MgHgSe2 (#31) by r²SCANh => electronic dielectric constant 6.30, lowest optical phonon frequency at Γ 22 1/cm, highest phonon frequency at Γ with the non-analytical term correction 314 1/cm
In4SnSe8 (R3m) by HSEsol => electronic dielectric constant 8.23, lowest optical phonon frequency at Γ 32 1/cm, highest phonon frequency at Γ with the non-analytical term correction 238 1/cm
GaAl2As3 (#9) by r²SCANh => electronic dielectric constant 8.72, lowest optical phonon frequency at Γ 73 1/cm, highest phonon frequency at Γ with the non-analytical term correction 392 1/cm
MgBeTe2 (#122) by r²SCANh => electronic dielectric constant 5.76, lowest optical phonon frequency at Γ 71 1/cm, highest phonon frequency at Γ with the non-analytical term correction 453 1/cm
MgAl2O4 spinel (Fd-3m) by r2SCAN => electronic dielectric constant 2.90, lowest optical phonon frequency 266 1/cm, highest phonon frequency at Γ with the non-analytical term correction 857 1/cm, Pekar factor 1/ε_∞ − 1/ε_0 0.218 [experiment: electronic permittivity = 3 (from n squared)]
ZnBeTe2 (P-4m2) by r²SCANh => electronic dielectric constant 7.05, lowest optical phonon frequency at Γ 79 1/cm, highest phonon frequency at Γ with the non-analytical term correction 484 1/cm
SrMgF4 (Cmc21) by r2SCAN => electronic dielectric constant 2.11
Bi2Te3 (C2/m) by r2SCAN => electronic dielectric constant 23.59 [experiment: Bi2Te3 (R-3m): electronic permittivity = 50 (single crystal, along c, infrared optics)]